Computed values

Compound	Space group	System	Theory	Remark	Result	experiment
cherepanovite (rhodium monoarsenide)	-	(101) surface plane	r2SCAN+rVV10	-	E_vac − EF 5.16 eV	-
O6Sn5	P-1, triclinic	-	r²SCAN	-	shear modulus of elasticity 22 GPa; Young's modulus E 53 GPa	-
FrBO2	Pnma	-	r2SCAN+rVV10	-	calculated energy gap 3.63 eV	-
CuNSc3Zn2	Imma, orthorhombic	interstitial helium (He_i)	r²SCAN	-	binding energy of a single interstitial He atom -1.62 eV; effective volume of one added helium atom 2.4 Å^3; total magnetic moment of the cell with one extra He atom relative to the pristine cell 0.00 Bohr magnetons	-
Cd2Cs2O3	P2_1/c, monoclinic	-	r²SCAN	-	calculated energy gap 1.21 eV	-
HfTaO3N	P21	-	HSE	-	calculated energy gap 4.22 eV	Ta0.5Hf0.5N0.5O1.5 (alloy, P21/c): band gap = 2.27 eV (diffuse reflectance)
HfMgN4Zr2	P4_2/mmc, tetragonal	-	r²SCAN	-	volume 11.6 A^3/atom	-
CsSc3Te5	P2_1/m, monoclinic	-	r2SCAN+rVV10	-	volume 32.8 A^3/atom	-
BaBi4KPtRh3	P1, triclinic	-	r2SCAN+rVV10	-	density 10.20 g cm⁻³; cohesion energy 4.07 eV atom⁻¹; D(EF) 0.543 per eV per atom	-
Au2Hf2Ti2N3	P-3m1	(0001) surface	r²SCAN	-	surface energy 1.03 J m⁻²	-
Hf3InO12Rb4Sb	P3m1, trigonal	-	r²SCAN	-	volume 14.2 A^3/atom	-
CaCuFS	P4/nmm, tetragonal	-	HSE	-	calculated energy gap 2.90 eV	-
MgZnO2	I41/amd	neutral O vacancy	r2SCAN with the RPA's correction	-	V_O formation energy (RPA-corrected) 5.92 eV	-
Co2ZrGe	Pnma	-	r²SCAN	-	volume 14.4 A^3/atom	-
Ni3Si2	R-3m, rhombohedral	-	r²SCAN	-	volume 12.0 A^3/atom	-
Be2(BO3)F	R-3c	-	r²SCAN	-	net magnetic moment μ 0.00 μ_B/atom	-
Bi6O20P4Sr	P-1, triclinic	-	the study of doping limits (r2SCAN, against HSE06's band edges)	-	depth of the n-type pinning level below the bottom of the conduction band 1.44 eV; p-type Fermi-level pinning energy above the valence-band maximum 1.85 eV	-
B24CsN8O8Ti24	P-6m2, hexagonal	-	r2SCAN+rVV10	-	density 4.38 g cm⁻³; formation energy with respect to competing phases 32 meV per atom; cohesion energy 6.84 eV atom⁻¹; D(EF) 0.17 per eV per atom	-
B6Fe3Li2Ni18	R-3m, rhombohedral	-	r²SCAN	-	net magnetic moment μ 0.43 μ_B/atom	-
Ge2Ni3	P6_3/mcm, hexagonal	-	r²SCAN	-	calculated energy gap 0.00 eV	-
Lu2AgGa	Fm-3m	neutral Ga vacancy	r²SCAN	-	M_tot(with vacancy) − M_tot(pristine) 0.00 Bohr magnetons	-
Ba2CaF2O2	I4/mmm, tetragonal	-	r2SCAN+U ΔSCF, scaled to measurement	-	estimated energy of the first Ce³⁺ 4f–5d absorption band 2.52 eV	-
CsGaSe3Yb	Cmcm, orthorhombic	(112) surface plane	r²SCAN	perhaps lowered by a distortion	surface energy 0.39 J m⁻²	-
Pt6AlSi2	P-62m	(20-21) surface	r²SCAN	-	E_vac − EF 5.09 eV	-
Sn6SiO8	F-43m	-	HSE	-	net magnetic moment μ 0.00 μ_B/atom	-
GeS	Pbcn	-	HSE	-	calculated energy gap 1.58 eV	GeS (phase not stated): band gap = 1.65 eV (indirect, bulk)
MgO28STi7V7	P1, triclinic	-	r2SCAN+U	the magnetic order is undecided	largest site-resolved magnetic moment 2.21 Bohr magnetons; μ0M 0.33 T; lowest energy among non-FM spin configurations, referenced to FM 0.0 meV per magnetic atom	-
Cd3BeTe4	R3m	-	r2SCAN+rVV10	-	net magnetic moment μ 0.00 μ_B/atom	-
Mg3Zr12O2	P-3c1	-	r²SCAN	-	net magnetic moment μ 0.00 μ_B/atom	-
N5Ru2Zr8	P-3m1, trigonal	-	r²SCAN	-	heat of formation -1.33 eV atom⁻¹	-
TiSeS	P21/m	(001) surface	r2SCAN+rVV10	-	surface energy 0.18 J m⁻²	-
K3O5V	Cm, monoclinic	-	HSE	-	calculated direct gap Eg^dir 4.79 eV	-